DFT results

1. rutile (titanium dioxide), (001) surface, 5.8 Å slab: hybrid DFT (HSE06) valence band maximum below the vacuum level 7.78 eV [lab value: ionisation energy = 7.36 eV (single crystal, (001) face, photoelectron spectroscopy)]
2. SnGe3Te4 (Cm), (010) surface, 6.3 Å slab: hybrid DFT (HSE06) valence band maximum below the vacuum level 4.85 eV
3. Bi2BrI3Cl2, free-standing 2D crystal: DFT-PBEsol (remark: doubtful) valence band maximum below the vacuum level 6.79 eV
4. WTiO4 (Imm2), (100) surface, 6.0 Å slab: DFT-PBEsol valence band maximum below the vacuum level 4.04 eV
5. SiSSe (P3m1), sheet, 2 layers: r2SCAN+rVV10 (remark: doubtful) valence band maximum below the vacuum level 5.68 eV
6. aluminum monoxycarbide (Ima2), (010) surface, 7.8 Å slab: DFT (r2SCAN) valence band maximum below the vacuum level 4.31 eV
7. gallium oxide, slab model of the (100) surface, roughly 12 Å in thickness, outermost Ga sites occupied by In: RPBE valence band maximum below the vacuum level 6.71 eV
8. wurtzite gallium arsenide (P63mc), (11-20) surface, 4.0 Å slab: PW91 valence band maximum below the vacuum level 5.55 eV [lab value: GaAs (F-43m): ionisation energy = 5.5 eV (sum of gap and electron affinity)]
9. InSb3Te6 (Pm), free-standing 2D crystal, N = 2 layers: DFT (LDA) (remark: doubtful) valence band maximum below the vacuum level 4.76 eV
10. MgPbO2 (P4/nmm), (100) surface, 8.0 Å slab: AM05 valence band maximum below the vacuum level 4.83 eV
11. Al3PAs2 (P3m1), (11-20) surface, 7.9 Å slab: DFT-PBE valence band maximum below the vacuum level 5.59 eV
12. Sb4SSe2Te3, free-standing 2D crystal: SCAN (remark: doubtful) valence band maximum below the vacuum level 4.94 eV